When RbFe2S3 [Cmcm] (+1.6% uniaxial strain along [100], other dimensions held) is calculated with MACE-MPA-0 (machine-learned potential), the E(ε) − E(0) is 0.786 meV/atom and the uniaxial stress (+ tensile, − compressive) is 0.687 GPa.

When ordered LiTa₀.₅Nb₀.₅O₃ [R3̄, No. 148] (+1.6% biaxial strain in the (0001) plane) is calculated with HSE06@PBE, the calculated electronic band gap is 4.8 eV.

We ran DFT (PBE) on Fe2SbO5 [I41/amd] (remark: doubtful) and found that its density of states N(E) averaged over approximately EF ± 0.4 eV is 0.422 states/eV per atom.

We ran GLLB-SC on 2H-SiC [P63mc] (-2.25% uniaxial strain along [11-20]) and found that its CBM effective mass is 0.37 m₀. In the lab, unstrained SiC (alpha, wurtzite, P63mc) shows an electron mass of 0.6 m_e (300 K).

We ran DFT (PBEsol) on MnCoSn4 [I422] (remark: not the ground state) and found that its net magnetic moment μ is 0.5 μB per atom.

We ran DFT (PBEsol) on ordered PbS₀.₂Te₀.₈ [I4/mmm, No. 139] (at 4.5 GPa) and found that its relative volume variation is -7.792 %.

We ran PET-OMAD-S (machine-learned potential) on SnNiCu₂ [Amm2, No. 38] (+2.25% uniaxial strain along [100]) and found that its E(ε) − E(0) is 2.888 meV/atom and its uniaxial stress (+ tensile, − compressive) is 2.974 GPa.

We ran GW (G0W0@LDA) on potassium iodide [Fm3̄m, No. 225] and found that its calculated electronic band gap is 6.1 eV. Experiment gives it a band gap of 6.2 eV (rocksalt).

We ran DFT (PBE) on AlScCu₂O₄ [C2/m, No. 12] (remark: doubtful) and found that its mh* (harmonic average over directions) is 5.774 m₀.

When TiCoCuO₄ [Imma, No. 74] (-0.5% biaxial strain in the (001) plane) is calculated with DFT (PBEsol), the longest Ti bond length in the first coordination shell is 1.975 angstrom and the lattice strain Δd/d0 of the (001) planes is 0.658 %.

When PtCu2Al3 [Fmm2] (at 1.5 GPa) is calculated with r2SCAN meta-GGA, the density of states N(E) averaged over approximately EF ± 0.2 eV is 0.326 states/eV per atom.

We ran GFN1-xTB (tight binding) on B1 lead selenide (+1.6% biaxial strain in the (001) plane) and found that its E(ε) − E(0) is 11.51 meV/atom and its average in-plane stress (σxx + σyy)/2 (tensile > 0) is 4.252 GPa.